Q: What does MACE-MPA-0 (machine-learned potential) give for SnGe11Si2 in R3m?
A: The elastic tensor component C44 is 32.53 GPa, the Hill-averaged Poisson ratio is 0.275, the Vickers hardness HV from an empirical formula is 5.623 GPa, the longitudinal sound velocity vl (polycrystalline) is 4.960 km s⁻¹, the polycrystalline shear wave velocity is 2.762 km s⁻¹ and the θD^el is 319.0 K.

Task: estimate the PBEsol result for Zn4SeTe2S in Cm (under uniaxial strain of +1.6% in the [001] direction).
Answer: average electron effective mass 0.11 mₑ

Q: What does r2SCAN give for Pd3CoPtNi7 in Pmm2 (at the lattice parameters of Fe3CoPtNi7)?
A: The magnetic moment is 0.7 μB/atom.

As measured, CaAl2O4 (P21/c) at ambient pressure has a density of 2.98 g/cm³ (printed as relative density). As measured, CaAl2O4 (Pnma) has a = 8.92, b = 2.871, c = 10.316 Å (powder, X-ray diffraction, on the paper's own axes).
Task: estimate the r2SCAN result for CF-type calcium monoaluminate (under 16 GPa pressure).
Answer: lattice constant a 8.695 angstrom, length of lattice vector b 2.807 angstrom, length of lattice vector c 10.10 angstrom, ρ 4.256 g/cm^3, nearest-neighbor distance averaged over all atoms 1.934 angstrom and min. O–1NN distance 1.855 angstrom

Task: estimate the AM05 result for SrFeBi2O6 in R3 (moments aligned ↑↑↓) (remark: doubtful: the gap is so narrow that the bands may be crossed or inverted).
Answer: computed energy band gap 0.0 eV

Task: estimate the PBEsol result for K2TeO2F4 in I4/m.
Answer: frequency of the lowest Γ-point optical mode (negative values denote imaginary frequencies) 87.88 cm^-1

Q: What does MACE-MPA-0 (machine-learned potential) give for BeAg2SiTe3S in P1?
A: The frequency of the lowest Γ-point optical mode (negative values denote imaginary frequencies) is 31.82 cm^-1.

Task: estimate the MS-PBEl result for Rb4HfTe4 in I-42m.
Answer: directionally averaged hole effective mass (harmonic mean) 2.634 mₑ

Measurements on unstrained Ti3Ir (A15, Pm-3n) find a band gap of 0 eV (a metal, no gap).
Task: estimate the HSE06 result for A15 Ti3Ir (under uniaxial strain of +2% in the [001] direction).
Answer: computed energy band gap 0.0 eV

Q: What does HSE06 give for Cs2KYBr6 in Fm-3m?
A: The computed energy band gap is 5.5 eV.

Experiment gives RuAl2 (Fddd) a density of 6.206 g/cm³ (X-ray).
Task: estimate the r2SCAN result for RuAl2 in I4/mmm.
Answer: lattice constant a 3.121 angstrom, length of lattice vector c 8.439 angstrom, ρ 6.262 g/cm^3, nearest-neighbor distance averaged over all atoms 2.584 angstrom, min. Al–1NN distance 2.584 angstrom and longest Al bond length in the first coordination shell 3.121 angstrom

Task: estimate the PBEsol result for MgHg4SeTe4 in Imm2.
Answer: volume per atom 33 Å3/atom